Compound, Symmetry, Theory, Volume [Å^3/atom], experiment
rhombohedral LiSbO3, R-3, DFT-r2SCAN, 11.3, LiSbO3 (Pnna): volume = 10.78 Å³/atom (diffraction)
rhombohedral Ti2AsTe2, R-3m, DFT-PBEsol, 21.9, -
orthorhombic TmMg7, Cmcm, DFT-r2SCAN, 23.5, -
triclinic Co8InB15O32, P1, r2SCAN+U, 8.2, -
hexagonal RbCd(NO3)Cl2, P6_3/mmc, r2SCAN+rVV10, 21.5, -
Ag2PbSeS2, Cmc21, r2SCAN+rVV10, 26.1, -
tetragonal Sc4In2N, I4/mmm, r2SCAN+rVV10, 20.4, -
monoclinic Hg5Tl7, C2/m, r2SCAN+rVV10, 27.3, -